| compound | symmetry | case | functional | remark | computed E_gap [eV] | expt. |
|---|---|---|---|---|---|---|
| NaAgCl2 | P4/mmm | - | GW (G₀W₀@PBEsol) | - | 2.9 | - |
| 24R-SiC | R3m | +3.6% shear strain between [0001] and [1-100] | GFN1-xTB (tight binding) | - | 1.9 | unstrained SiC (24-layer polytype, R3m): band gap = 2.73 eV (the lowest indirect exciton gap, at an unstated temperature) |
| ordered PtPdSi0.5Ge1.5 | Pm, no. 6 | - | PBEsol | - | 0.0 | - |
| boron nitride | P-6m2, no. 187 | - | LDA | - | 4.2 | optical gap = 6.04 eV (deep-UV cryogenic micro-photoluminescence of the exciton) |
| YSc6InN8 | Pmm2, no. 25 | - | PBE | - | 0.3 | - |
| Ga5AlP5As | Cm, no. 8 | - | r2SCAN | - | 0.8 | - |
| Bi2S3 | - | sheet | HSE06@PBE | - | 1.7 | - |
| diantimony trisulfide | C2/m, no. 12 | -4.5% strain along the [100] axis, no transverse cell relaxation | PBE0@PBE | - | 1.8 | unstrained Sb2S3 (Pnma): band gap = 1.62 eV |
| WRuIrCo | Pmmm, no. 47 | fixed NbRuIrCo cell | PBE | - | 0.0 | - |
| Na2H4NiSe2O10 | P-1, no. 2 | (100) biaxial strain, ε = +1% | r2SCAN0 | - | 6.1 | - |
| ordered In0.5Ga0.5AlO3 | Cm, no. 8 | +1.5% strain along the [001] axis, no transverse cell relaxation | PBE | - | 2.7 | - |
| Hf3Si3N8 | C2 | at 10 GPa | HSE06@PBE | - | 2.9 | - |
| Ge15Si | Pm | -1.5% uniaxial strain along [010] | RPBE | doubtful: so small a gap may close between the k-points | 0.1 | - |
| NiCuSn2 | Pnnm, no. 58 | - | LDA | - | 0.0 | - |
| GaBAsSb | R3m, no. 160 | under 1 GPa pressure | RPBE | - | 0.0 | - |
| GeBiSb3Te7 | P3m1, no. 156 | (0001) biaxial strain, ε = -1.2% | LDA | - | 0.2 | - |
| Ta3VO10 | Amm2 | +1.6% biaxial strain in the (001) plane | HSEsol | - | 3.3 | - |
| GaAl6P7 | R3m | on the lattice of GaAl6As7 | PBEsol | - | 1.4 | - |
| PbSi4C4Sn | P3m1 | +2.4% biaxial strain in the (0001) plane | LDA | - | 0.0 | - |
| ordered SnZr0.5Ti0.5O3 | P4mm, no. 99 | fixed Pb2ZrTiO6 cell | SCAN | - | 1.4 | - |
| BeY3PS4 | P-43m, no. 215 | - | PBE0@PBE | - | 3.3 | - |
| WMoS4 | P-6m2 | at 4.5 GPa | GW (G₀W₀@PBE) | - | 1.0 | WMoS4 (alloy, P63/mmc) at ambient pressure: band gap = 1.4 eV (photoluminescence at ambient conditions) |
| IrPt2NiSi2 | R-3m, no. 166 | under 4 GPa pressure | revPBE | - | 0.0 | - |
| BiGe2SbTe5 | P3m1 | - | HSE03 | - | 0.7 | - |